{"formula": "InSe", "case": "sheet", "xc": "DFT-PBEsol", "remark": "without LO-TO splitting", "highest Γ-point phonon frequency [cm-1]": 226}
{"formula": "CuPt-ordered AsIn2P", "case": "-1% (0001) biaxial strain", "xc": "GFN1-xTB (tight binding)", "remark": "without LO-TO splitting", "highest Γ-point phonon frequency [cm-1]": 334}
{"formula": "HfN4Zr3", "sg": "C2/m", "xc": "SevenNet-0 (machine-learned potential)", "remark": "without LO-TO splitting", "highest Γ-point phonon frequency [cm-1]": 476}
{"formula": "Ba2O6SnZr", "sg": "P4/mmm", "xc": "MACE-MPA-0 (machine-learned potential)", "remark": "without LO-TO splitting", "highest Γ-point phonon frequency [cm-1]": 687}
{"formula": "HfSnF8", "sg": "P2", "xc": "PET-MAD-S 1.6+D3(BJ) (machine-learned potential)", "remark": "without LO-TO splitting", "highest Γ-point phonon frequency [cm-1]": 561}
{"formula": "Si2GeO6", "sg": "C2", "case": "+0.8% biaxial strain in the (010) plane", "xc": "DFT-PBE", "remark": "without LO-TO splitting", "highest Γ-point phonon frequency [cm-1]": 1087}
{"formula": "HfNb", "sg": "P21/m", "xc": "PET-OMat-S (machine-learned potential)", "remark": "without LO-TO splitting", "highest Γ-point phonon frequency [cm-1]": 174}
{"formula": "Au4BrN", "sg": "P-43m", "xc": "DFT (LDA)", "remark": "without LO-TO splitting", "highest Γ-point phonon frequency [cm-1]": 681}
{"formula": "rocksalt silver monochloride", "case": "+1.6% (111) biaxial strain", "xc": "PBE+D3(BJ)", "remark": "without LO-TO splitting", "highest Γ-point phonon frequency [cm-1]": 119, "observed": "unstrained AgCl (Fm-3m): highest zone-centre phonon 119 cm⁻¹ (25 K, far-infrared reflection)"}
{"formula": "GeHf3O8", "sg": "P-4m2", "case": "same cell size and shape as Hf3ZrO8", "xc": "DFT-PBEsol", "remark": "without LO-TO splitting", "highest Γ-point phonon frequency [cm-1]": 687}
{"formula": "CdZnTe2", "sg": "R3m", "case": "-2% biaxial strain in the (0001) plane", "xc": "DFT (LDA)", "remark": "without LO-TO splitting", "highest Γ-point phonon frequency [cm-1]": 187}
{"formula": "LuO3Y", "sg": "P3m1", "xc": "MACE-MPA-0 (machine-learned potential)", "remark": "without LO-TO splitting", "highest Γ-point phonon frequency [cm-1]": 493}
{"formula": "rocksalt titanium(III) nitride", "sg": "Fm-3m", "case": "-1% [001] uniaxial strain", "xc": "SevenNet-l3i5 (machine-learned potential)", "remark": "without LO-TO splitting", "highest Γ-point phonon frequency [cm-1]": 516}
{"formula": "alpha-PbO2-type tin(IV) oxide", "sg": "Pbcn", "xc": "DFT-r2SCAN", "remark": "without LO-TO splitting", "highest Γ-point phonon frequency [cm-1]": 744, "observed": "SnO2 (rutile, P42/mnm): highest zone-centre phonon 776 cm⁻¹ (single crystal, B2g, Raman)"}
{"formula": "AsPTe2Th2", "sg": "P-4m2", "xc": "SevenNet-0 (machine-learned potential)", "remark": "without LO-TO splitting", "highest Γ-point phonon frequency [cm-1]": 220}
{"formula": "ZrTe2 (zirconium(IV) telluride)", "sg": "P-3m1", "case": "-0.75% (0001) biaxial strain", "xc": "DFT (LDA)", "remark": "without LO-TO splitting", "highest Γ-point phonon frequency [cm-1]": 226}
{"formula": "Fe2MnPd8Pt", "sg": "Pmm2", "xc": "PET-OMat-S (machine-learned potential)", "remark": "without LO-TO splitting", "highest Γ-point phonon frequency [cm-1]": 208}
{"formula": "wurtzite cadmium(II) selenide", "sg": "P63mc", "case": "-0.75% (0001) biaxial strain", "xc": "DFT-PBE", "remark": "without LO-TO splitting", "highest Γ-point phonon frequency [cm-1]": 174}
{"formula": "Ni3Mn", "sg": "Pm-3m", "case": "on the lattice of Be3Mn", "xc": "PET-OMat-S (machine-learned potential)", "remark": "without LO-TO splitting", "highest Γ-point phonon frequency [cm-1]": 463}
{"formula": "AsIn3PSb", "sg": "P3m1", "xc": "DFT-PBEsol", "remark": "without LO-TO splitting", "highest Γ-point phonon frequency [cm-1]": 300}
{"formula": "C (carbon)", "sg": "Fd-3m", "case": "+4.5% axial strain along [001] at fixed cross-section", "xc": "DFT-PBEsol", "remark": "without LO-TO splitting", "highest Γ-point phonon frequency [cm-1]": 1257, "observed": "unstrained C (diamond, Fd-3m): highest zone-centre phonon 1332 cm⁻¹ (single crystal, Raman)"}
{"formula": "Pt2AlO4", "sg": "Fd-3m", "xc": "DFT-PBE", "remark": "without LO-TO splitting", "highest Γ-point phonon frequency [cm-1]": 567}
{"formula": "HfN3Ta2", "sg": "P2/m", "xc": "PET-OMat-S (machine-learned potential)", "remark": "without LO-TO splitting", "highest Γ-point phonon frequency [cm-1]": 543}
{"formula": "LaPt2Zn", "sg": "P63/mmc", "xc": "MACE-MPA-0 (machine-learned potential)", "remark": "without LO-TO splitting", "highest Γ-point phonon frequency [cm-1]": 220}
{"formula": "Ag2CoSn", "sg": "Pm", "xc": "MACE-MPA-0 (machine-learned potential)", "remark": "without LO-TO splitting", "highest Γ-point phonon frequency [cm-1]": 177}
{"formula": "1T-tantalum(IV) selenide", "case": "-4.5% biaxial (0001) strain at constant perpendicular cell length", "xc": "PBE+D3(BJ)", "remark": "without LO-TO splitting", "highest Γ-point phonon frequency [cm-1]": 285}
{"formula": "antifluorite dimagnesium plumbide", "xc": "DFT-PBEsol", "remark": "without LO-TO splitting", "highest Γ-point phonon frequency [cm-1]": 203}
{"formula": "O3TlY", "sg": "R32", "xc": "r2SCAN+D3(BJ)", "remark": "without LO-TO splitting", "highest Γ-point phonon frequency [cm-1]": 564}
{"formula": "NaPSn", "sg": "P4/nmm", "xc": "DFT-PBEsol", "remark": "without LO-TO splitting", "highest Γ-point phonon frequency [cm-1]": 239}
{"formula": "HfO6PbSr2", "sg": "P4/mmm", "xc": "MACE-MPA-0 (machine-learned potential)", "remark": "without LO-TO splitting", "highest Γ-point phonon frequency [cm-1]": 714}
{"formula": "Mg2S6VZr", "sg": "R3", "xc": "PET-OMat-S (machine-learned potential)", "remark": "without LO-TO splitting", "highest Γ-point phonon frequency [cm-1]": 346}
{"formula": "AlAsBN", "sg": "R3m", "xc": "DFT-PBEsol", "remark": "without LO-TO splitting", "highest Γ-point phonon frequency [cm-1]": 863}